{"compound": "BaAs2", "space_group": "P6/mmm", "method": "DFT (PBE)", "volume [Å³/atom]": 29, "lab value": "BaAs2 (Pc): volume = 28.99 Å³/atom (diffraction)"}
{"compound": "Li7AgO4", "space_group": "P-43m", "method": "DFT (PBE)", "hole mass (harmonic mean over directions) [m_e]": 1.852}
{"compound": "ordered Mg0.75Zn0.25O", "space_group": "C2/c", "method": "TPSS", "remark": "doubtful: it includes the strain energy of another functional's geometry", "energy relative to the C2/m order with 42% unlike pairs [meV/atom]": 0.016}
{"compound": "ScGaO3", "space_group": "R-3", "method": "SevenNet-0 (machine-learned potential)", "formation energy [eV/atom]": -2.7}
{"compound": "MnSbO3", "space_group": "C2/m", "method": "PBE+U", "formation energy [eV/atom]": -1.8}
{"compound": "dolomite CaMgC2O6", "system": "ε_biax = -3.6% in the (0001) plane", "method": "DFT (PBEsol)", "volume [Å³/atom]": 10, "lab value": "unstrained CaMgC2O6 (R-3): volume = 10.72 Å³/atom (diffraction)"}
{"compound": "L21 MgNi2Sn", "method": "DFT (PBE)", "lattice constant a [Å]": 6.180, "density [g/cm³]": 7.328, "mean distance to the nearest neighbour [Å]": 2.676, "lab value": "a = 6.1 Å (L2_1)"}
{"compound": "delta′-NbN", "space_group": "P63/mmc", "system": "-3% biaxial strain in the (11-20) plane", "method": "DFT (PBEsol)", "density of states at the Fermi level [states/eV per atom]": 0.207, "mean Fermi velocity [10⁵ m/s]": 5.265, "energy relative to the unstrained cell [meV/atom]": 43.20, "mean in-plane stress, positive in tension [GPa]": -22.56}
{"compound": "Na2Zr3Cl8", "space_group": "R3m", "method": "r2SCAN meta-GGA", "density [g/cm³]": 3.259, "mean distance to the nearest neighbour [Å]": 2.635, "lattice constant a [Å]": 7.159, "lattice constant c [Å]": 20.78, "mean distance from the Zr site to its 8 nearest neighbours [Å]": 2.725}
{"compound": "CaMg3O8", "space_group": "R-3", "method": "DFT-LDA", "volume [Å³/atom]": 10}
{"compound": "W2MoO9", "space_group": "Cmmm", "system": "uniaxial [010] strain of -2.4%", "method": "DFT (PBEsol)", "remark": "doubtful: the gap is so narrow that the bands may be inverted", "mean electron effective mass [m_e]": 0.22}
{"compound": "RbKBrI", "space_group": "P4/mmm", "method": "r2SCAN meta-GGA", "calculated smallest direct gap [eV]": 4.519}
{"compound": "tetragonal Sr2MgMoO6", "system": "uniaxial [100] strain of -2.4%", "method": "r²SCAN+D3(BJ)", "volume [Å³/atom]": 12, "lab value": "unstrained Sr2MgMoO6 (P-1): volume = 12.29 Å³/atom (diffraction)"}
{"compound": "NiSiC", "space_group": "F-43m", "method": "TPSS", "calculated band gap [eV]": 0.0}
{"compound": "CaSnTi2O6", "space_group": "Pmm2", "method": "MACE-MPA-0 (machine-learned potential)", "remark": "without LO-TO splitting", "highest zone-center phonon frequency [cm-1]": 804}
{"compound": "Zr2VSe6", "system": "sheet", "method": "HSE06 hybrid DFT", "remark": "doubtful: this k-mesh is coarse for a metal", "work function [eV]": 5.8}
{"compound": "D019 Fe3Sn", "space_group": "P63/mmc", "system": "ε_biax = +0.5% in the (0001) plane", "method": "DFT (PBE)", "net magnetic moment [μB/atom]": 1.7, "lab value": "unstrained Fe3Sn (P63/mmc): saturation moment per atom = 1.7 μB (single crystal, 2 K, SQUID magnetometry)"}
{"compound": "Hf2ZrTiSi4", "space_group": "Pm", "system": "+0.8% biaxial strain in the (010) plane", "method": "DFT (PBE)", "calculated band gap [eV]": 0.0}
{"compound": "ordered Mg0.25Zn0.75O", "space_group": "P3m1", "system": "(0001) plane strained biaxially by +1%, remaining dimensions unchanged", "method": "DFT (PBEsol)", "energy relative to the unstrained cell [meV/atom]": 1.693, "mean in-plane stress, positive in tension [GPa]": 3.105}
{"compound": "kesterite Ag2ZnSiSe4", "method": "r2SCAN meta-GGA", "bulk modulus [GPa]": 58}
{"compound": "Ta3W5", "space_group": "Pmmm", "method": "AM05", "formation energy [eV/atom]": -0.1}
{"compound": "HfNb5N6", "space_group": "C2/m", "system": "uniaxial [100] strain of +0.75%", "method": "DFT (PBE)", "lattice constant a [Å]": 16.36, "lattice constant b [Å]": 3.107, "lattice constant c [Å]": 5.498, "density [g/cm³]": 9.120, "mean distance to the nearest neighbour [Å]": 2.198, "shortest distance from Hf to its first shell of neighbours [Å]": 2.168}
{"compound": "ZrSnS4", "system": "sheet", "method": "HSE03", "calculated smallest direct gap [eV]": 1.520}
{"compound": "Pb6S3Se2Te", "space_group": "P2/m", "system": "uniaxial [100] strain of -3%", "method": "DFT (PBEsol)", "energy relative to the unstrained cell [meV/atom]": 4.428, "uniaxial stress, positive in tension [GPa]": -1.627}